PBEsol run on zinc-blende BN, at p = 4 GPa finished: average electron effective mass = 0.38 mₑ
LDA run on Cd2ZnSe3 (I-4m2) finished: average electron effective mass = 0.06 mₑ
r2SCAN run on hexagonal ZnS, -3% [0001] uniaxial strain finished: average electron effective mass = 0.20 mₑ [experimental value: unstrained ZnS (P63mc): electron mass = 0.28 m_e (experimental value quoted from Madelung's 1992 compilation)]
PBE+D3 run on Al3P2Sb (I-4m2), biaxial ε∥ = -0.8%, (001) plane finished: average electron effective mass = 0.35 mₑ
PBEsol run on Ca2PI (R-3m), biaxial ε∥ = -1.6%, (11-20) plane (remark: doubtful) finished: average electron effective mass = 0.42 mₑ
WC run on strontiofluorite (SrF2), biaxial ε∥ = +0.75%, (110) plane finished: average electron effective mass = 0.51 mₑ
PBEsol run on rock-salt SrO finished: average electron effective mass = 0.50 mₑ [experimental value: electron mass = 0.77 m_e (polaron, Hall mobility)]
GLLB-SC run on B4 MgSe, biaxial ε∥ = +2%, (0001) plane finished: average electron effective mass = 0.24 mₑ
PBE+D2 run on cubic BAs (F-43m), +1.2% biaxial strain in the (111) plane finished: average electron effective mass = 0.30 mₑ
PBE run on Au2S (Pn-3m), at 1 GPa finished: average electron effective mass = 0.45 mₑ
PBEsol run on B3 BeTe, -1% [111] uniaxial strain finished: average electron effective mass = 0.34 mₑ
PBE run on CdZn2SSe2 (I-4m2) finished: average electron effective mass = 0.10 mₑ
PBEsol run on GaAlN2 (P3m1) finished: average electron effective mass = 0.24 mₑ
PBEsol run on cubic ZnTe, at p = 0.5 GPa finished: average electron effective mass = 0.09 mₑ [experimental value: ZnTe (F-43m) at ambient pressure: electron mass = 0.13 m_e]
PBE run on CaF2 (Fm-3m), -1.5% biaxial strain in the (001) plane finished: average electron effective mass = 0.56 mₑ
PBEsol run on InAlN2 (R-3m) (remark: doubtful) finished: average electron effective mass = 0.19 mₑ